Calculated properties

Task: estimate the OFR2 result for PtAg (R-3m) (at 7.5 GPa).
Answer: calculated band gap 0.00 eV

Task: estimate the PBEsol result for hexagonal TiZr3SiGe (P-6m2).
Answer: calculated band gap 0.00 eV

Task: estimate the rVV10 result for CClN (I4mm) (at 4 GPa).
Answer: calculated band gap 4.12 eV

Q: What does GW (G₀W₀@PBEsol) give for cubic barium titanate (Pm-3m) (at 4 GPa)?
A: The calculated band gap is 3.21 eV.
As measured, BaTiO3 (Pm-3m) at ambient pressure has a band gap of 3.41 eV (thermal gap from high-temperature equilibrium conductivity (above 600 C), conductivity minimum vs PO2).

Q: What does r2SCAN+D4 give for triclinic C20H16Br4InS8Se8 (P-1) (at 2 GPa)?
A: The calculated band gap is 0.00 eV.

Q: What does HSE06 give for CdCl2-type cobalt chloride (R-3m)?
A: The calculated band gap is 4.09 eV.
In experiments on it, the optical gap is 3.35 eV (single crystal, charge-transfer absorption edge).

Task: estimate the B3PW91 result for monoclinic Cd2SnSe3S (Cm) (+3.6% uniaxial strain along [001]).
Answer: calculated band gap 2.39 eV

Q: What does LDA give for orthorhombic CoFe5 (Amm2) (+2.4% uniaxial strain along [100])?
A: The calculated band gap is 0.00 eV.

Task: estimate the r2SCAN+SOC result for orthorhombic Ga4Al3Sb4As3 (Imm2).
Answer: calculated band gap 0.65 eV

Task: estimate the rev-vdW-DF2 result for hexagonal GaBN2 (P-6m2).
Answer: calculated band gap 1.34 eV

Task: estimate the HLE17 result for triclinic GaAlSTeSe (P1).
Answer: calculated band gap 2.56 eV

Task: estimate the r2SCAN result for monoclinic NbAu6Ag (C2/m) (-2.4% uniaxial strain along [001]).
Answer: calculated band gap 0.00 eV

Task: estimate the HISS result for monoclinic MnPt2Co3 (C2/m).
Answer: calculated band gap 0.00 eV

Q: What does PBE0 give for c-boron nitride (+2% biaxial strain in the (111) plane, other dimensions held)?
A: The calculated band gap is 6.49 eV.
In experiments on unstrained BN (cubic, F-43m), the band gap is 6.0 eV.

Q: What does HSE06 give for monoclinic K2CN2 (potassium cyanamide) (C2/m)?
A: The calculated band gap is 4.46 eV.

Q: What does mBJ give for cubic Lu2Ni2O7 (Fd-3m)?
A: The calculated band gap is 1.31 eV.